Simulation summary

We ran rev-vdW-DF2 on an O dopant on a N site (site 2 of 4) in C3 Hf3 N4 Ti4 (I4mm) (25% O) and found that its density of states within about 0.4 eV of the Fermi energy is 0.348 states/eV per atom.
When the (100) surface of Ti6CoCu (I4/mmm) (8.4 Å film) is calculated with hybrid DFT (HSE06) (remark: doubtful: it includes the strain energy of another functional's geometry), the γ_surf is 1.92 J/m².
When ordered Cd0.25Zn0.75Se0.5Te0.5 (11-20) (R3m) (4.2 Å film) is calculated with hybrid DFT (HSE06), the ionization potential (IP) is 6.15 eV.
When a Se dopant on a P site (next to 3 Al and 1 In) in Al2 In1 P2 Sb1 (Cm) (1 in 12) is calculated with SCAN+rVV10 (remark: doubtful: it includes the strain energy of another functional's geometry), the substitution energy is 0.62 eV.
We ran r2SCAN+rVV10 on the (001) surface of KInS (Cmcm) (15.0 Å film) and found that its electron affinity is 2.92 eV.
When ordered In0.25Al0.75P0.5Sb0.5 (11-20) (R3m) (4.2 Å film) is calculated with DFT (PBEsol), the ionization potential (IP) is 5.43 eV.
Experimentally, Pt2 Ta1 (Cmcm) has a volume of 15.90 Å³/atom (diffraction). When Pt2 Ta1 (I4/mmm) is calculated with DFT (r2SCAN), the cell volume per atom is 16.2 Å^3/atom.
Measurements on NiCl2 (R-3m) find a volume of 20.31 Å³/atom (diffraction). When nickel chloride (P63mc) is calculated with DFT (LDA), the cell volume per atom is 18.0 Å^3/atom.
When a neutral vacant Ge site in Dy4 Ge6 Ir7 (Im-3m) (34-atom cell, from the pure elements) is calculated with MACE-MPA-0 (machine-learned potential), the formation enthalpy is 2.54 eV.
When Hf1 Ni1 Sb1 (Pmma) is calculated with r2SCAN+D3(BJ), the cell volume per atom is 20.4 Å^3/atom.
When a Bi dopant on a S site (next to 6 Mg) in ordered Mg0.75Cd0.125Zn0.125S (P4/mmm) (1 in 16) is calculated with DD-PBE0, the calculated electronic gap between occupied and empty levels is 0.000 eV.
We ran hybrid DFT (HSE06) on ordered Fr2MgSe1.5S0.5 (Cm) and found that its E_form is -1.32 eV per atom.
We ran DFT (PBEsol) on Cd substituting for Zn in Cu2ZnGeTe4 (I-4) (1 in 4) and found that its calculated electronic gap between occupied and empty levels is 0.000 eV.
When an Ag dopant on a Bi site in Bi4 Sc5 Sn1 (I4/m) (1 in 12) is calculated with r2SCAN+SOC, the density of states within about 0.4 eV of the Fermi energy is 0.281 states/eV per atom.
When As2 Ca1 Hg1 Sr1 (100) (Cmc21) (8.7 Å film) is calculated with hybrid DFT (HSE06), the calculated minimum direct band gap is 1.036 eV.
When Cu1 Ge1 Zr1 (001) (Pnma) (11.0 Å film) is calculated with DFT (PBEsol), the density of states within about 0.2 eV of the Fermi energy is 0.697 states/eV per atom.
We ran DFT (r2SCAN) on As2 Ba3 Bi1 (P-62m) and found that its bulk modulus B is 33 GPa.
When C3 N1 Y8 (R-3m) is calculated with MACE-MPA-0 (machine-learned potential), the G_Hill is 24.90 GPa, the E_VRH is 65.43 GPa, the single-crystal elastic constant C11 is 159.5 GPa, the single-crystal elastic constant C12 is 58.12 GPa, the single-crystal elastic constant C13 is 22.71 GPa and the single-crystal elastic constant C33 is 65.71 GPa.
When the (100) surface of ZrS (P4/nmm) (8.9 Å film) is calculated with MS1, the density of states within about 0.2 eV of the Fermi energy is 0.609 states/eV per atom.
When Ca5 Mg1 (110) (P4/mmm) (5.6 Å film) is calculated with DFT (r2SCAN) (remark: doubtful), the density of states within about 0.2 eV of the Fermi energy is 1.055 states/eV per atom.
When Ba1 Co1 Ge1 (P4/nmm) is calculated with DFT (PBEsol), the density of states within about 0.4 eV of the Fermi energy is 0.796 states/eV per atom.
When an Al dopant on a Zn site in Sn1 Sr1 Zn1 (P63/mmc) (1 in 8) is calculated with hybrid DFT (HSE06), the density of states within about 0.4 eV of the Fermi energy is 0.280 states/eV per atom.
When a Nb dopant on a Cr site in Cr2 Ga1 O8 Rb1 (C2/m) (1 in 6) is calculated with hybrid DFT (HSE06), the calculated largest energy gap near the Fermi level is 2.023 eV, the calculated electronic gap between occupied and empty levels is 1.957 eV, the total magnetization of the cell is 1 μ_B and the maximum site-projected spin moment is 0.811 μ_B.
We ran DFT (r2SCAN) on a neutral Mg antisite on the Cu site in Cu1 Mg1 Sb1 (Cmc21) (24-atom cell) and found that its density of states within about 0.4 eV of the Fermi energy is 0.177 states/eV per atom.